DFT results

As2Mo (space group C2/m)
functional: DFT-PBEsol
volume: 17 Å³ per atom
expt.: As2Mo (C2): volume = 16.77 Å³/atom (diffraction)

CaPb2Se3 (space group Immm)
functional: DFT-r2SCAN
electron effective mass: 0.24 electron masses

ordered Fe3Si0.5Ge0.5 (space group P-4m2), 2/2 superlattice
functional: PET-OMat-S (machine-learned potential)
formation energy: -0.2 eV per atom

CCoIrMgRu (space group Pmm2), 2/2 superlattice
functional: DFT-HSE06
remark: doubtful: it includes the strain energy of another functional's geometry
formation energy: 0.0 eV per atom